DFT-r2SCAN run on B2 ruthenium aluminide (space group Pm-3m, cubic), antimony dopant on an aluminum site (SbAl), 6.25% Sb finished: lattice constant a = 2.997 Å, mean distance from the doped site to its 8 nearest neighbours = 2.612 Å, change in volume per atom = 1.477 %
DSH run on GeHfO₈Sn₂ (space group Immm, orthorhombic), neutral germanium-on-tin antisite (GeSn), 24-atom cell finished: theoretical widest gap near the Fermi level = 4.074 eV, theoretical gap between filled and empty levels = 4.074 eV
MACE-MPA-0 (machine-learned potential) run on Al₃Cu₂Rh (space group P4/mmm, tetragonal) finished: lowest optical phonon at the zone centre (negative if imaginary) = 100.4 cm⁻¹
DFT-r2SCAN run on Pt₅Rh₂Ru₇ (space group P3m1, trigonal), gold dopant on a platinum site (AuPt) (site 2 of 5), 20% Au finished: lattice constant a = 2.732 Å, lattice constant c = 31.18 Å, mean distance from the doped site to its 12 nearest neighbours = 2.833 Å, change in volume per atom = 1.133 %
DFT-HSE06 run on CuZr₈(001) surface (space group I4/mmm, tetragonal), 6.3 Å film finished: theoretical band gap = 0.00 eV
DFT-r2SCAN run on O₆PbRu₂Zr (space group R3, rhombohedral), gallium dopant on a lead site (GaPb), 1 in 4 finished: density of states within about 0.4 eV of the Fermi level = 0.377 states/eV per atom, spin polarisation near the Fermi level = -68.51 %, net spin moment of the cell = 7 μB, largest spin moment on one atom = 0.869 μB
DFT-r2SCAN run on Hf₁₂IrPt₃ (space group Fm-3, cubic) finished: formation energy = -0.55 eV/atom
DFT-PBEsol run on GaHf₄N₂Sn(11-20) surface (space group P-6m2, hexagonal), 6.4 Å film finished: surface energy = 1.90 J/m2
HSEsol run on Br₃RhTe₆ (space group R-3c, rhombohedral), selenium dopant on a bromine site (SeBr), 1 in 12 finished: theoretical widest gap near the Fermi level = 1.279 eV, net spin moment of the cell = 1 μB, largest spin moment on one atom = 0.193 μB
HSE03 run on InNi₅Sn₂ (space group Cmmm, orthorhombic) (remark: doubtful: it includes the strain energy of another functional's geometry) finished: energy of mixing from Ni5In3 and Ni5Sn3 in the Cmmm structure = -2.092 meV/atom
DFT (LDA) run on AlMg₄Pt₅(110) surface (space group P4/mmm, tetragonal), 8.3 Å film finished: density of states within about 0.2 eV of the Fermi level = 0.379 states/eV per atom
DFT (LDA) run on Co₅Se₈ (space group I-4m2, tetragonal) finished: density of states within about 0.4 eV of the Fermi level = 0.731 states/eV per atom
SevenNet-0 (machine-learned potential) run on ZrTi3C2S2 (space group P3m1), neutral C vacancy (next to 6 Ti), 32-atom cell, from the pure elements finished: formation energy = 2.24 eV
PET-OMAD-S (machine-learned potential) run on Ca₂IrNb₄Pt₃ (space group Amm2, orthorhombic) (remark: doubtful: it relaxed to a cell whose proportions differ from the given one's by over 8%) finished: volume = 20.7 Å³/atom
PET-OMat-S+D3(BJ) (machine-learned potential) run on AsRhS (space group Pca2₁, orthorhombic), ruthenium dopant on a rhodium site (RuRh), 1 in 8 finished: substitution energy = 0.61 eV
DSH run on CdGeSe₄Tl₂ (space group I-42m, tetragonal) finished: theoretical widest gap near the Fermi level = 1.455 eV, theoretical gap between filled and empty levels = 1.455 eV; vs measured: band gap 1.52 eV (polycrystal, 300 K, optical absorption)